Computed values

Q: What does rVV10 give for triclinic C₁₃H₁₆Ru in P1̄?
A: The V/N is 8.3 Å³ per atom.
Experiment gives C13H16Ru (P-1) a volume of 8.54 Å³/atom (100 K, diffraction).

Q: What does PET-OMAD-S (machine-learned potential) give for triclinic ZnCd₃Te₂Se₂ in P1?
A: The V/N is 29.4 Å³ per atom.

Task: estimate the PET-MAD-S 1.6 (machine-learned potential) result for monoclinic K₃AsP₂ in C2/c (+1.6% [100] uniaxial strain).
Answer: V/N 33.2 Å³ per atom

Task: estimate the r²SCAN result for trigonal lead cadmium beryllium selenide (Pb₂CdBeSe₄) in P3m1.
Answer: V/N 29.7 Å³ per atom

Task: estimate the PBEsol result for ZrTiIr4Cu2 in P4/mmm (+1% biaxial strain in the (100) plane).
Answer: V/N 14.3 Å³ per atom

Q: What does r²SCAN give for RbRuO2 in C2/c (at 1.5 GPa)?
A: The V/N is 19.0 Å³ per atom.

Q: What does PBEsol give for tetragonal SiGe in P4₁22?
A: The V/N is 21.3 Å³ per atom.

Task: estimate the r²SCAN result for tetragonal Ru-Cu-Al compound Ru₄CuAl₅ in P4/mmm.
Answer: V/N 13.2 Å³ per atom